We ran DFT-r2SCAN on BaBe₂As₂ [I4/mmm] (at the lattice parameters of BaBe₂P₂) and found that its theoretical energy gap is 0.2 eV.
When AlAsO4 [I-4] is calculated with DFT-r2SCAN, the theoretical energy gap is 5.3 eV.
We ran WC on BaInN [P4/nmm] and found that its theoretical energy gap is 0.0 eV.
We ran DFT-HSE06 on MgHgS₂ [P3m1] and found that its theoretical energy gap is 1.5 eV.
We ran RS-DDH on KNaYScTe4 [P2/m] and found that its theoretical energy gap is 1.8 eV.
We ran GW (G0W0 from r2SCAN) on Ba₂OsH₆ [Fm3̄m] and found that its theoretical energy gap is 3.3 eV.
We ran WC on NbNi₃ [Pm3̄n] and found that its theoretical energy gap is 0.0 eV.
We ran DFT-HSE06 on MnNi7 [Fm-3m] (-2.25% biaxial strain in the (001) plane, other dimensions held) and found that its theoretical energy gap is 0.0 eV.
When NaSr₂InI₂Br₄ [P1] (P = 0.5 GPa) is calculated with DFT-r2SCAN, the theoretical energy gap is 3.6 eV.
We ran GW (G0W0 from r2SCAN) on orthorhombic lanthanum scandium oxide and found that its theoretical energy gap is 6.7 eV. As measured, it has a band gap of 6.0 eV (onset of optical conductivity).
We ran PBEsol+D3 on K₂RbBiF₆ [R3] (+3% (112̄0) biaxial strain) and found that its theoretical energy gap is 4.8 eV.
We ran DFT-HSE06 on AgSb2Sn [P4mm] and found that its theoretical energy gap is 0.0 eV.
We ran SCAN on VRhSb [F4̄3m] (P = 7.5 GPa) and found that its theoretical energy gap is 0.0 eV.
When zincblende gallium(III) nitride [F4̄3m] (-3% [111] uniaxial strain) is calculated with DFT-HSE06, the theoretical energy gap is 3.0 eV. In experiments on unstrained GaN (cubic, F-43m), the band gap is 3.3 eV.
We ran MS-B86bl on Hf₃Pt₂ [P3̄m1] and found that its theoretical energy gap is 0.0 eV.
When AlScN₂ [C2/m] (+1.5% (100) biaxial strain) is calculated with DFT-PBEsol, the theoretical energy gap is 0.8 eV.